Simulation summary

- rhombohedral CoCO3 (R-3c, #167): r2SCAN+U+rVV10 net magnetic moment μ 0.00 μB/atom
- tetragonal CrThN3 (P4mm, #99): r²SCAN net magnetic moment μ 0.00 μB/atom
- rhombohedral La4P3 (R-3m, #166): r2SCAN+rVV10 net magnetic moment μ 0.00 μB/atom
- ilmenite-type NaNbO3 (R-3, #148): r²SCAN net magnetic moment μ 0.00 μB/atom
- orthorhombic RbGeBr3 (P212121, #19): r2SCAN+rVV10 net magnetic moment μ 0.00 μB/atom
- VS2Cl2 (C2/m): PBE net magnetic moment μ 0.00 μB/atom
- hexagonal MnNiSb (P63/mmc, #194): r²SCAN net magnetic moment μ 1.27 μB/atom; vs experimental value: MnNiSb (F-43m): saturation moment per atom 1.4 μB (ground state)
- rhombohedral Ho2S3 (R-3, #148): r²SCAN (remark: 4f moments left out) net magnetic moment μ 0.00 μB/atom
- cubic K2TcCl6 (Fm-3m, #225): r²SCAN net magnetic moment μ 0.00 μB/atom
- KSnCl3 (Pm-3m): HSEsol net magnetic moment μ 0.00 μB/atom
- rhombohedral K3OsN3 (R-3c, #167): r2SCAN+rVV10 net magnetic moment μ 0.00 μB/atom
- rhombohedral KRhS2 (R-3m, #166): r²SCAN net magnetic moment μ 0.00 μB/atom
- orthorhombic SrFeO2F (Ima2, #46): r²SCAN net magnetic moment μ 0.00 μB/atom
- orthorhombic SiO2 (Cmc21, #36): r²SCAN net magnetic moment μ 0.00 μB/atom
- wurtzite ZnS (P63mc, #186): r2SCAN+rVV10 net magnetic moment μ 0.00 μB/atom
- orthorhombic K2PtO2 (Immm, #71): r2SCAN+rVV10 net magnetic moment μ 0.00 μB/atom
- rhombohedral Cs2Fe2O3F2 (R-3c, #167): r²SCAN net magnetic moment μ 0.00 μB/atom
- tetragonal Cs2YF5 (P4/mmm, #123): r²SCAN net magnetic moment μ 0.00 μB/atom
- monoclinic Ag2Fe2TeSe3 (C2, #5): r²SCAN net magnetic moment μ 0.00 μB/atom
- monoclinic Li2CoInO4 (C2/m, #12): HSE06 net magnetic moment μ 0.00 μB/atom
- tetragonal MnCoNiAs (P4/nmm, #129): r²SCAN net magnetic moment μ 1.42 μB/atom
- orthorhombic LiTlF4 (Cmmm, #65): r²SCAN net magnetic moment μ 0.00 μB/atom
- monoclinic Ho4MnS7 (Cm, #8): r²SCAN (remark: 4f moments left out) net magnetic moment μ 0.00 μB/atom
- orthorhombic CuPt3O6 (Cmmm, #65): HSE06+D3 net magnetic moment μ 0.10 μB/atom
- monoclinic HfZrSiO6 (C2, #5): PBE net magnetic moment μ 0.00 μB/atom
- rhombohedral K5I4Br (R-3m, #166): r2SCAN+rVV10 net magnetic moment μ 0.00 μB/atom
- trigonal CaBe4CdAs4 (P-3m1, #164): HSE06 net magnetic moment μ 0.00 μB/atom
- cubic CrSBr (F-43m, #216): r2SCAN+rVV10 net magnetic moment μ 1.00 μB/atom; vs experimental value: CrSBr (orthorhombic layered van der Waals, Pmmn): saturation moment per atom 0.9167 μB (single crystal, in a saturating field, magnetization)
- RbAuCl2 (C2/m): r2SCAN+rVV10 net magnetic moment μ 0.00 μB/atom
- CaBe2Ge2-type SrPt2As2: r²SCAN net magnetic moment μ 0.00 μB/atom
- TaWC2 (R-3m): PBE net magnetic moment μ 0.00 μB/atom
- ZnCoFe4O8 (F-43m): r2SCAN+U net magnetic moment μ 1.21 μB/atom; vs experimental value: Co0.5Zn0.5Fe2O4 (alloy, Fd-3m): saturation moment per atom 0.8286 μB (nanostructure, 4 K, VSM to 10 T)